First-principles data

Formula	Symmetry	System	Theory	V/N [Å3/atom]	experiment
D1a WNi₄	-	uniaxial strain ε = -2.4% along [110]	PET-OMAD-S (machine-learned potential)	11.2	unstrained WNi4 (I4/m): volume = 11.67 Å³/atom (diffraction)
Zn₅Ag	P4/mmm, no. 123	-	r²SCAN	14.7	-
Zn₅S₂Se₃	R3̄m, no. 166	-	r²SCAN	17.7	-
CuGaC₄N₄	P4̄3m, no. 215	uniaxial strain ε = +0.75% along [111]	PET-OMat-S (machine-learned potential)	20.2	-
In₄PBi₃	P4̄3m, no. 215	-	PET-OMat-S (machine-learned potential)	36.5	-
FeRuSi₈	Cmmm, no. 65	-	HSE06	14.7	-
BiSb₃S₄Te₂	Cm, no. 8	-	rVV10	28.3	-
TeSe₂	C2/m, no. 12	biaxial ε_∥ = -1.5%, (100) plane	HSE06+D3(BJ)	29.2	-